DFT results

compound  space group  system  theory  remark  result  measured
alpha-GaPO4  P3121  +4.5% shear strain between [1-100] and [0001]  GGA-PBE  -  mean distance to the nearest neighbour 1.595 Å; shortest distance from Ga to its first shell of neighbours 1.836 Å; longest distance from Ga to its first shell of neighbours 1.853 Å  -
CdI2-type hafnium disulfide  -  -  LDA (VWN)  -  calculated band gap 0.68 eV  band gap = 2.0 eV (1T layered)
ZrTi3O8  C222  -1.5% uniaxial strain along [001]  GGA-PBEsol  -  mean electron mass 0.65 electron masses  -
PbSi₃C₄  Amm2, no. 38  -  revPBE+D3(BJ)  -  mean electron mass 0.30 electron masses  -
α-aluminum sulfide  P6₁, no. 169  +2% biaxial strain parallel to (0001), zero out-of-plane strain  GGA-PBE  -  lowest optical phonon at the zone centre (negative if imaginary) 58.16 cm⁻¹; mean electronic relative permittivity 4.765  -
MnFeNi₆  P4/mmm, no. 123  under biaxial strain of -0.75% in the (110) plane  PET-OMat-S (machine-learned potential)  -  volume 11.0 Å³ per atom  -
ScBN2  P3m1  -  LDA  -  calculated band gap 2.18 eV  -
tin nitride  I4̄3d, no. 220  -  r²SCAN  -  calculated band gap 0.56 eV  Sn3N4 (Fd-3m): band gap = 1.6 eV (powder, soft X-ray absorption and emission spectroscopy)
ZnIn2S4  I-4  -  GGA-PBE  -  mean electron mass 0.20 electron masses  -
rocksalt germanium carbide  -  -  LDA  -  volume 10.0 Å³ per atom  -
rocksalt silver chloride  Fm3̄m, no. 225  -  PBE+D4  without LO-TO splitting  top optical phonon 114 cm⁻¹  highest zone-centre phonon = 105 cm⁻¹ (290 K, far-infrared reflection)
titanium nitride  -  -  GGA-PBE  -  volume 9.6 Å³ per atom  volume = 9.49 Å³/atom (diffraction)
rutile tin dioxide  -  under biaxial strain of +1.6% in the (001) plane  r²SCAN  -  hole mass (harmonic mean over directions) 1.455 m_e; energy relative to the unstrained cell 6.014 meV/atom; mean in-plane stress, positive in tension 4.859 GPa  -
manganese phosphorus trisulfide  C2/m, no. 12  under biaxial strain of -0.5% in the (001) plane  rev-vdW-DF2  -  longest distance from S to its first shell of neighbours 2.043 Å; strain normal to the (001) plane 0.207 %  -
ZrMoN₂  P6̄m2, no. 187  +2% biaxial strain parallel to (101̄0), zero out-of-plane strain  r²SCAN  -  mean distance to the nearest neighbour 2.204 Å; shortest distance from Mo to its first shell of neighbours 2.153 Å; longest distance from Mo to its first shell of neighbours 2.172 Å  -
Fe₂Co₃Ni₃  Fmmm, no. 69  [010] axis strained uniaxially by -1.5%  GGA-PBEsol  -  lattice constant a 6.982 Å; lattice constant b 6.870 Å; lattice constant c 7.039 Å; density 9.140 g/cm³; mean distance to the nearest neighbour 2.449 Å; shortest distance from Fe to its first shell of neighbours 2.449 Å  -
6H-silicon carbide  -  initial symmetry P63mc  r²SCAN  -  energy of formation -0.36 eV per atom  formation enthalpy = -65.2 kJ/mol (6H, 298 K)
ordered Sn₀.₇₅Si₁.₂₅C  P3m1, no. 156  -  PET-OMat-S (machine-learned potential)  -  elastic constant C11 160.4 GPa; elastic constant C12 60.67 GPa; elastic constant C13 46.57 GPa; elastic constant C33 112.7 GPa; elastic constant C44 -95.09 GPa  -
BST50  P4/mmm, no. 123  under biaxial strain of -0.5% in the (110) plane  r²SCAN  -  strain normal to the (110) plane 0.293 %  -
BaSb₂Te₄  -  2D slab  GGA-PBEsol  -  mean electron mass 0.11 electron masses  -
ordered SnSe₁.₂₅Te₀.₇₅  Pm, no. 6  constrained to the W₄Se₅Te₃ lattice  LDA  -  calculated band gap 0.00 eV  -
B3 silver bromide  -  -  LDA  -  calculated band gap 1.00 eV  AgBr (Fm-3m): band gap = 2.71 eV
CaHfO₂F₂  R3m, no. 160  -  GGA-PBEsol  doubtful: it includes the strain energy of another functional's geometry  energy of formation -3.66 eV per atom  -
NaNbS₂  P6₃/mmc, no. 194  -3.6% biaxial strain parallel to (101̄0), zero out-of-plane strain  GGA-PBE  -  mean distance to the nearest neighbour 2.531 Å; shortest distance from Nb to its first shell of neighbours 2.472 Å; longest distance from Nb to its first shell of neighbours 2.496 Å  -
tungsten disulfide  Fd3̄m, no. 227  -  SevenNet-0 (machine-learned potential)  -  energy of formation -0.66 eV per atom  WS2 (P63/mmc): formation enthalpy = -259.4 kJ/mol (thermochemical tables)
TiNbVN3  P3m1  +1.6% biaxial strain in the (11-20) plane  GGA-PBE  -  lattice constant a 2.904 Å; lattice constant c 8.355 Å; density 6.437 g/cm³; mean distance to the nearest neighbour 2.145 Å; shortest distance from Ti to its first shell of neighbours 2.173 Å; longest distance from Ti to its first shell of neighbours 2.190 Å  -
Cu3VSe4  P-43m  -  GGA-PBEsol  without LO-TO splitting  top optical phonon 346 cm⁻¹  Cu3VSe4 (P-43m): highest zone-centre phonon = 345.8 cm⁻¹ (nanostructure, Raman at 633 nm)
AlB₃N₄  Pmm2, no. 25  -  PBE+D3(BJ)  -  lattice constant a 2.640 Å; lattice constant b 6.383 Å; lattice constant c 4.706 Å; density 2.417 g/cm³; mean distance to the nearest neighbour 1.500 Å; shortest distance from N to its first shell of neighbours 1.367 Å  -
AlLuO3  P3m1  -  GGA-PBE  -  energy of formation -3.10 eV per atom  -
As₄O₃S₃  C2, no. 5  -  MACE-MPA-0+D3(BJ) (machine-learned potential)  without LO-TO splitting  top optical phonon 676 cm⁻¹  -
CoAgCuPd  P3m1, no. 156  under biaxial strain of +2.4% in the (0001) plane  GGA-PBEsol  -  net moment 0.51 μB per atom  -
sodium hydride  Fm3̄m, no. 225  [001] axis strained uniaxially by +1.2%  TPSS  -  calculated smallest direct gap 5.063 eV  -